DFT results

Q: What does LDA give for NaLaSn2O6 (Fm-3m) (at 7.5 GPa)?
A: The electron effective mass m* is 0.26 m₀.

Task: estimate the GGA-PBE result for InCrO3 (Pna2_1) (+1.6% biaxial strain in the (100) plane).
Answer: directionally averaged hole effective mass (harmonic mean) 2.524 m₀, highest spin moment of any atom 2.823 μB, energy relative to the unstrained structure 4.762 meV/atom and average in-plane stress (tensile positive) 4.608 GPa
Experimentally, InCrO3 (Pnma) has an ordered moment of 2.5 μB (for Cr, at 1.5 K, by neutron diffraction, on a polycrystal).

Q: What does GGA-PBE give for beta-Si3N4 (P63/m) (remark: doubtful: it includes the strain energy of another functional's geometry)?
A: The ΔE relative to P31c is -0.03 meV/atom.

Task: estimate the MACE-MPA-0 (machine-learned potential) result for Zr2GeSiSe8 (Pmmm).
Answer: formation energy per atom -0.58 eV atom⁻¹

Q: What does optB88-vdW give for TaNbO5 (Pm) (+2% uniaxial strain along [001])?
A: The energy relative to the unstrained structure is 0.540 meV/atom and the uniaxial stress (tension positive) is 1.221 GPa.

Q: What does PET-OMat-S (machine-learned potential) give for FePdNi6 (P4/mmm) (+4.5% biaxial strain in the (001) plane)?
A: The energy relative to the unstrained structure is 27.05 meV/atom and the average in-plane stress (tensile positive) is 7.258 GPa.

Q: What does GGA-PBE give for Li3Ag3NAs (P3m1)?
A: The formation energy per atom is 0.05 eV atom⁻¹.

Q: What does GW (G0W0 from PBE) give for gold monobromide (P4_2/ncm) (+1.6% biaxial strain in the (001) plane)?
A: The calculated bandgap is 2.67 eV.

Task: estimate the GGA-PBEsol result for PdAu (R-3m) (+0.75% biaxial strain in the (0001) plane).
Answer: lattice parameter along the a axis 2.839 angstrom, c-axis length 13.62 angstrom, crystallographic density Dx 15.90 g cm⁻³, avg. NN distance rNN 2.800 angstrom, shortest Au–neighbor distance in the first coordination shell 2.800 angstrom and maximum distance from Au to its first-shell neighbors 2.839 angstrom

Task: estimate the MACE-MPA-0 (machine-learned potential) result for HfZrGe2O8 (I-4) (-4.5% biaxial strain in the (001) plane, other dimensions held).
Answer: energy relative to the unstrained structure 81.42 meV/atom and average in-plane stress (tensile positive) -29.71 GPa

Task: estimate the r²SCAN result for W2SSe3 (Pmn2_1) (-2.25% biaxial strain in the (001) plane) (remark: doubtful).
Answer: electron effective mass m* 0.40 m₀

Task: estimate the GFN1-xTB (tight binding) result for B20 CoSi (P213).
Answer: average volume per atom 11.5 Å3/atom

Task: estimate the GGA-PBEsol result for Mn6O (P-31m) (+1% uniaxial strain along [0001]).
Answer: average volume per atom 9.8 Å3/atom

Q: What does r²SCAN give for GaAlN2 (P3m1)?
A: The electron effective mass m* is 0.24 m₀.

Task: estimate the HSE06@PBE result for perovskite potassium magnesium trifluoride.
Answer: calculated Eg^dir 9.855 eV

Task: estimate the PET-OMat-S (machine-learned potential) result for InAl2N3 (P3m1) (+1% uniaxial strain along [11-20]).
Answer: energy relative to the unstrained structure 0.921 meV/atom and uniaxial stress (tension positive) 2.323 GPa

Q: What does LDA give for PZT 50/50 (Pmm2)?
A: The formation energy per atom is -2.75 eV atom⁻¹.

Q: What does LDA give for mercuric sulfide (P3_121) (at 1 GPa)?
A: The calculated bandgap is 0.00 eV.
In experiments on HgS (red HgS, P3121) at ambient pressure, the band gap is 2.1 eV.

Task: estimate the MACE-MPA-0 (machine-learned potential) result for Sr2HfSnO6 (P4/mmm).
Answer: average volume per atom 14.0 Å3/atom

Task: estimate the HSE03 result for HfSi5C6 (P3m1).
Answer: calculated bandgap 1.56 eV

Task: estimate the r²SCAN result for a sheet of Zr2TaTiSe8 (remark: doubtful).
Answer: electronic DOS in a window of about ±0.2 eV centered on the Fermi energy 0.337 states/eV per atom

Q: What does PET-MAD-S 1.6 (machine-learned potential) give for Pb2SSe (P4/mmm)?
A: The energy relative to the R-3m ordering is 7.098 meV/atom.

Q: What does r²SCAN give for KGdMo2O6 (P4/mmm) (remark: doubtful)?
A: The electronic DOS in a window of about ±0.2 eV centered on the Fermi energy is 0.441 states/eV per atom and the spin polarisation in the vicinity of the Fermi level is -20.27 %.

Task: estimate the GGA-PBE result for a 2D slab of nickel monoxide (on the lattice of SnO).
Answer: net spin moment 0.56 Bohr magnetons per atom

Task: estimate the HSE06 result for a 2D slab of Ga2TeSe (remark: doubtful).
Answer: ionization potential 5.86 eV

Q: What does revTPSS give for CoPdNi (P3m1)?
A: The electronic DOS in a window of about ±0.2 eV centered on the Fermi energy is 1.150 states/eV per atom, the avg. Fermi velocity vF is 3.191 10⁵ m/s, the spin polarisation in the vicinity of the Fermi level is -70.94 % and the highest spin moment of any atom is 1.858 μB.

Task: estimate the LDA result for alpha-tungstic oxide (P4/nmm) (-2% biaxial strain in the (001) plane).
Answer: energy relative to the unstrained structure 17.29 meV/atom and average in-plane stress (tensile positive) -9.471 GPa

Q: What does vdW-DF give for GaAlSb2 (P3m1)?
A: The lowest ω_opt(Γ) (< 0 if imaginary) is 42.60 cm-1.

Q: What does PET-OMat-S (machine-learned potential) give for Fe3CoB4 (Pm) (+3% uniaxial strain along [010], other dimensions held)?
A: The energy relative to the unstrained structure is 9.279 meV/atom and the uniaxial stress (tension positive) is 12.28 GPa.

Q: What does HSE03 give for SrCaAsI (Pmm2) (+1% biaxial strain in the (001) plane, other dimensions held)?
A: The calculated bandgap is 1.11 eV.

Q: What does GFN1-xTB (tight binding) give for SnSi11 (P-4m2) (+2% biaxial strain in the (001) plane)?
A: The calculated bandgap is 0.33 eV.

Task: estimate the GGA-PBEsol result for ZrMoNi6 (Pmm2) (remark: doubtful: it includes the strain energy of another functional's geometry).
Answer: formation energy per atom -0.27 eV atom⁻¹